RbAuI3 (C2/m): calculated and measured properties

Volume. Measurements give 40.85 Å³/atom (295 K, diffraction). Calculations give 44.8 Å³/atom with DFT-HSE06, 38.32 Å³/atom with HSE06+D3, 44.54 Å³/atom with DFT-PBE, 42.16 Å³/atom with DFT-r2SCAN, 40 Å³/atom with rev-vdW-DF2, 39.29 Å³/atom with vdW-DF-cx, 40.32 Å³/atom with HSEsol, 39.73 Å³/atom with r2SCAN+rVV10, 40.67 Å³/atom with MS2, 42.83 Å³/atom with r2SCAN0, 36.49 Å³/atom with DFT (LDA), 39.07 Å³/atom with DFT-PBEsol, 39.37 Å³/atom with vdW-DF3-opt2 and 39.51 Å³/atom with revPBE+D3.

Band gap. Experiment gives 1.11 eV (distorted double perovskite, monoclinic, powder absorption spectroscopy). Calculations give 0.93 eV with GLLB-SC, on the r2SCAN+rVV10 structure, 0.45 eV with rVV10, 0.58 eV with vdW-DF2, 0.80 eV with DFT-PBE, 1.03 eV with G0W0 from r2SCAN, on the r2SCAN+rVV10 structure, 0.47 eV with PW91, 1.37 eV with PBE0, on the r2SCAN+rVV10 structure, 0.30 eV with DFT (LDA), 0.94 eV with G0W0 from PBE, on the r2SCAN+rVV10 structure, 0.84 eV with DFT-r2SCAN, 2.23 eV with PBE0, 0.52 eV with PBEsol with ACBN0's U's, on the r2SCAN+rVV10 structure, 0.87 eV with DFT-HSE06 and 0.66 eV with LAK, on the r2SCAN+rVV10 structure.